crystal, symmetry, case, experimental value, method, remark, result
monoclinic LiSSbSe, "Pm, #6", under +3% shear between [001] and [010], -, PET-OMat-S (machine-learned potential), -, strain energy 0.769 meV/atom; stress in shear 0.357 GPa
monoclinic BrCl₃Ge₂Y₄, "Cm, #8", -, -, rVV10, -, V/N 27.3 A^3/atom
orthorhombic Cl₃Cs₂F₂Zn, "Amm2, #38", -, -, r²SCAN, -, density of states N(E) averaged over approximately EF ± 0.4 eV 1.107 states/eV per atom; maximum zone-centre phonon frequency ω_max of the modelled cell 406.3 cm-1
AgIn2AlF6, Fm-3m, -, -, r²SCAN, -, harmonic average of the effective mass of holes over crystal directions 1.910 mₑ
tetragonal HgSTe₄Zn₄, "I-4, #82", -, -, revTPSS, -, calculated minimum vertical band gap 0.978 eV
orthorhombic silver thiophosphate, "Pmn2₁, #31", "(100) biaxial strain, ε = -1%", "unstrained Ag3PS4 (Pmn21): optical gap = 2.43 eV (at room temperature, by diffuse reflectance)", HISS, -, calculated bandgap 2.90 eV
rock-salt InAs, Fm-3m, -, -, HSE06, -, density of states N(E) averaged over approximately EF ± 0.2 eV 0.490 states/eV per atom; mean Fermi speed 8.849 10⁵ m/s
TiMoSi4, C2/m, -, -, r²SCAN, -, average of the 10 shortest interatomic distances from the Ti site 2.650 Å
cubic Ta₃Te, "Pm-3n, #223", -, -, PBEsol, without LO-TO splitting, highest optical phonon frequency at Γ 229 cm-1
trigonal PtS₂Se₂Sn, "P-3m1, #164", -, -, rev-vdW-DF2, -, formation energy -0.41 eV/atom
rhombohedral Al₄AsGaSb₄, "R3m, #160", -, -, HSE06, -, formation energy -0.30 eV/atom
triclinic Cu₂S₃SeSiSr, "P1, #1", "(001) biaxial strain, ε = +1.6%", -, r2SCAN+D4, -, "orientationally averaged electronic relative permittivity εr,∞ 5.944; static refractive index n(0) averaged over directions 2.438"
rhombohedral HfMoNb₂O₆, "R3, #146", -, -, PBEsol, -, spin polarization near EF -25.63 %
tetragonal InSn, "P4/mmm, #123", -, -, HSE06, -, formation energy 0.07 eV/atom
rhombohedral Sb₂SeZn, "R3m, #160", keeping the ZnSb₂Te lattice, -, r2SCAN+D3(BJ), -, average nearest-neighbor distance 2.688 Å; average of the 3 shortest interatomic distances from the Se site 2.498 Å
monoclinic ordered ZnTe₀.₅Se₀.₅, "Cm, #8", -, -, HSE06, -, V/N 30.9 A^3/atom
SrCaAu2Ga2, P-3m1, -, -, HSE06, -, density of states N(E) averaged over approximately EF ± 0.2 eV 0.437 states/eV per atom
orthorhombic Ag₅Pt, "Pmmm, #47", -, -, vdW-DF-cx, -, V/N 16.6 A^3/atom
monoclinic Ga₂Li₂Se₃Te, "C2, #5", -, -, r²SCAN, -, electron effective mass m* 0.28 mₑ
trigonal AlP₂Y, "P3m1, #156", -, -, PBEsol, -, harmonic average of the effective mass of holes over crystal directions 1.194 mₑ; elastic stiffness constant C11 87.11 GPa; elastic stiffness constant C12 44.74 GPa; elastic stiffness constant C13 52.55 GPa; elastic stiffness constant C33 105.3 GPa
tetragonal B₂Co₂La, "I4/mmm, #139", -, "resistivity = 70 μΩ cm (polycrystal, 300 K, DC four-probe)", r²SCAN, -, phonon-limited in-plane resistivity ρab at 300 K 26.62 micro-ohm cm; ρph(300 K) along c 18.98 micro-ohm cm; electron-phonon coupling constant λ 0.343; mean free path le of conduction electrons at 300 K 6.862 nm
PdCd2Ga, Fmmm, -, -, r²SCAN, -, density ρ 9.237 g cm⁻³; average nearest-neighbor distance 2.735 Å; lattice parameter a 7.295 Å; unit cell dimension b 8.805 Å; c-axis length 8.978 Å; average first-shell bond length around the Cd site 2.993 Å
RhPSe, P213, -, -, vdW-DF2, -, calculated bandgap 0.82 eV
SrPd2Pt2Ag, Imm2, -, -, MS-B86bl, doubtful: it includes the strain energy of another functional's geometry, formation energy -0.36 eV/atom